DFT-PBEsol gives 2H-AlP a hole eff. mass (directional harmonic avg.) of 0.439 m_e.
vdW-DF-cx gives cubic F2Sr (Fm-3m) (biaxial ε∥ = +1.5%, (110) plane) (remark: doubtful) a hole eff. mass (directional harmonic avg.) of 2.117 m_e.
GLLB-SC gives K3BrO (Pm-3m) a hole eff. mass (directional harmonic avg.) of 1.644 m_e.
DFT-PBE gives cubic Br3CaCs a hole eff. mass (directional harmonic avg.) of 1.456 m_e.
DFT-PBEsol gives zinc blende SZn (F-43m) a hole eff. mass (directional harmonic avg.) of 0.354 m_e, a Voigt–Reuss–Hill shear modulus of 34.58 GPa, an isotropic Young's modulus in the Voigt–Reuss–Hill (VRH) scheme of 90.41 GPa, a C11 of 106.4 GPa and a C12 of 64.20 GPa. Measurements on it find a hole mass of 0.59 m_e (zincblende, 300 K), a shear modulus of 32.3 GPa (sphalerite, isotropic polycrystal average), a Young's modulus of 74.5 GPa (Cleartran grade), a C11 of 104.6 GPa (single crystal, 300 K) and a C12 of 64.6 GPa (cubic).
DFT-PBE predicts that LiN2NaO6 (R-3) (remark: doubtful) has a hole eff. mass (directional harmonic avg.) of 8.618 m_e.
PBE+D3 predicts that Cu2O (Pn-3m) (biaxial ε∥ = +0.5%, (001) plane) has a hole eff. mass (directional harmonic avg.) of 0.331 m_e. In experiments on unstrained Cu2O (Pn-3m), the hole mass is 0.58 m_e (cyclotron resonance).
DFT-PBEsol predicts that alpha-AlH3 (pressurized to 5 GPa) has a hole eff. mass (directional harmonic avg.) of 0.915 m_e, a Voigt–Reuss–Hill shear modulus of 58.04 GPa, an isotropic Young's modulus in the Voigt–Reuss–Hill (VRH) scheme of 132.5 GPa, a C11 of 126.8 GPa and a C12 of 9.13 GPa.